With PET-OMat-S (machine-learned potential), we obtain for Ba₂AgCu (space group R3m, rhombohedral) a compression modulus of 10 GPa. With LDA, we obtain for Na₂AgCl₃ (space group C2/m, monoclinic) a compression modulus of 42 GPa. Experimentally, MgSe (Fm-3m) has a bulk modulus of 62.8 GPa (powder, energy-dispersive X-ray diffraction under pressure). Calculations on zinc-blende magnesium selenide (space group F4̄3m, cubic) with WC yield a compression modulus of 48 GPa. With HSE06, we obtain for Li₂TlI₃ (space group P4̄m2, tetragonal) a compression modulus of 16 GPa. Calculations on BaNiSb (space group P2₁3, cubic) with MACE-MPA-0 (machine-learned potential) yield a compression modulus of 48 GPa. With PBEsol, we obtain for Co₃Pt₃Ni₂ (space group Immm, orthorhombic) a compression modulus of 246 GPa. With MACE-MPA-0 (machine-learned potential), we obtain for Nb₅Fe (space group Cmmm, orthorhombic) a compression modulus of 193 GPa. With PBEsol, we obtain for CaPtCuGa2 (space group I-4m2) a compression modulus of 85 GPa. With MACE-MPA-0 (machine-learned potential), we obtain for Hf5Zr2N7 (space group I4/mmm) a compression modulus of 273 GPa. Calculations on PdCu₅Ag₃ (space group Imm2, orthorhombic) with MACE-MPA-0 (machine-learned potential) yield a compression modulus of 113 GPa. Calculations on MgHf4TiNi6 (space group Imm2) with MACE-MPA-0 (machine-learned potential) yield a compression modulus of 122 GPa. With PET-MAD-S 1.6 (machine-learned potential), we obtain for SrMgPd (space group Pnma) a compression modulus of 43 GPa. With PET-OMat-S (machine-learned potential), we obtain for Pd₂Cu₇AlSn₂ (space group Imm2, orthorhombic) a compression modulus of 120 GPa. With EAM (force field), we obtain for FeCoPtNi (space group R3m, rhombohedral) (remark: doubtful: the cell is unstable against strain in DFT) a compression modulus of 174 GPa. Calculations on V₂PdNi (space group Cmmm, orthorhombic) with MACE-MPA-0 (machine-learned potential) yield a compression modulus of 190 GPa. Calculations on RhTaO4 (space group P2/c) with MACE-MPA-0 (machine-learned potential) yield a compression modulus of 191 GPa. Calculations on SrCoRh₄P₂ (space group Immm, orthorhombic) with PBEsol yield a compression modulus of 178 GPa. Calculations on ScNb2Rh9 (space group P4/mmm) with MACE-MPA-0 (machine-learned potential) yield a compression modulus of 227 GPa. Calculations on Ti₆In₆PN₂ (space group C2/m, monoclinic) with PET-OMAD-S (machine-learned potential) yield a compression modulus of 101 GPa. With HISS, we obtain for Ti2NiPtGe2 (space group P-4m2) a compression modulus of 178 GPa. With PBEsol, we obtain for Ag7Cu (space group Cmmm) a compression modulus of 123 GPa. Calculations on ordered ZrSb₀.₅As₀.₂₅P₀.₂₅ (space group P3̄m1, trigonal) with PBEsol yield a compression modulus of 121 GPa. Calculations on MgCdZnSe₂S (space group C2, monoclinic) with PET-OMat-S (machine-learned potential) yield a compression modulus of 51 GPa. Calculations on BaSi₇P₁₀ (space group P1, triclinic) with SevenNet-0+D3(BJ) (machine-learned potential) yield a compression modulus of 54 GPa.